First-principles data

At the DFT (LDA) level, wurtzite GaP (space group P6_3mc, No. 186) shows a V/N of 20.1 Å3/atom. Measurements on GaP (F-43m) find a volume of 20.24 Å³/atom (diffraction). According to HSEsol, Ga2MnNi3 (space group P-3m1, No. 164) (+1.5% biaxial strain parallel to (0001), zero out-of-plane strain) has a calculated bandgap of 0.00 eV. According to DFT-r2SCAN, AuBa2ClO2 (space group R-3m, No. 166) (remark: without LO-TO splitting) has a top zone-centre optical mode of 588 cm⁻¹. At the DFT-r2SCAN level, Ti2Li (space group I4/mmm) shows a ρ_calc of 3.077 g/cm³, an average nearest-neighbor distance ⟨dNN⟩ of 2.756 Å, a lattice parameter a of 2.781 Å, a cell length c of 14.33 Å and a mean distance between the lithium site and the 12 closest atoms of 3.114 Å. At the DFT-r2SCAN level, BiOSbSr4 (space group I4mm, No. 107) shows an electron effective mass m* of 0.24 m_0. According to MS-B86bl, ordered YMn2Sn0.5Si1.5 (space group Amm2, No. 38) has an electronic density of states near the Fermi level (within about 0.2 eV) of 0.482 states/eV per atom, a spin polarisation in the vicinity of the Fermi level of -26.85 % and a maximum site-projected spin moment of 2.330 μ_B. At the DFT-PBEsol level, ordered Sn0.5Ge1.5C (space group P3m1, No. 156) (under 5 GPa pressure) shows a V/N of 16.1 Å3/atom. According to DFT-r2SCAN, BiBrCa3Cl2 (space group P4/mmm, No. 123) has a minimum optical phonon frequency ω_min at the Γ point (imaginary modes negative) of -33.08 cm⁻¹, a mean clamped-ion dielectric constant of 4.422, a long-wavelength index of refraction (isotropic average) of 2.103 and an optical anisotropy Δn (ne − no) of -0.050. At the SOGGA11 level, Ba2Ga3Sr (space group P-1, No. 2) (remark: doubtful) shows a mixing energy relative to BaGa and SrGa in the R-3m structure of 2.529 meV per atom. At the MACE-MPA-0 (machine-learned potential) level, LaNi4Zn (space group Cmmm) shows a heat of formation of -0.34 eV atom⁻¹. According to DFT-r2SCAN, BaO3Sn2 (space group Imma, No. 74) has a heat of formation of -1.96 eV atom⁻¹. According to vdW-DF-C09, ScPd2Zn3 (space group P6/mmm) has an electronic density of states near the Fermi level (within about 0.2 eV) of 0.550 states/eV per atom. At the optB88-vdW level, Na2Rh (space group Fm-3m) shows a V/N of 25.1 Å3/atom. At the DFT-r2SCAN level, ordered SrBr0.25Cl1.75 (space group P-43m, No. 215) shows a mean phonon thermal conductivity κph at a temperature of 300 K of 1.682 W/m·K and an average κL at 300 K (isotopically pure) of 1.688 W/m·K. At the HSE06+D3(BJ) level, kawazulite (Bi2SeTe2) shows a calculated bandgap of 0.38 eV. Experimentally, it has a band gap of 0.3 eV (n-type). At the OFR2 level, cubic perovskite BaNbO3 (space group Pm-3m) shows an electronic density of states near the Fermi level (within about 0.2 eV) of 0.250 states/eV per atom. According to DFT-PBEsol, MgPd6Sr (space group P4/mmm, No. 123) has a K0 of 121 GPa. At the DFT-PBEsol level, AlFeGe (space group P4/nmm, No. 129) shows an electronic density of states near the Fermi level (within about 0.4 eV) of 0.660 states/eV per atom. According to DFT-r2SCAN, N6TiZn3Zr2 (space group C2/m, No. 12) (remark: doubtful) has an electron effective mass m* of 0.90 m_0. According to PET-OMAD-S (machine-learned potential), KNa2Au3SbP (space group R3m) (remark: without LO-TO splitting) has a top zone-centre optical mode of 326 cm⁻¹. At the DFT-HSE06 level, AgBaGaZn2 (space group Imm2, No. 44) (under 2 GPa pressure) shows a V/N of 22.4 Å3/atom. At the PET-OMat-S (machine-learned potential) level, CMo4NSi2 (space group P-3m1, No. 164) (remark: without LO-TO splitting) shows a top zone-centre optical mode of 613 cm⁻¹. At the DFT-r2SCAN level, Li6SnZr (space group Amm2, No. 38) shows a heat of formation of -0.05 eV atom⁻¹. At the DFT-r2SCAN level, GaPtSr (space group P6_3/mmc, No. 194) shows a heat of formation of -0.90 eV atom⁻¹.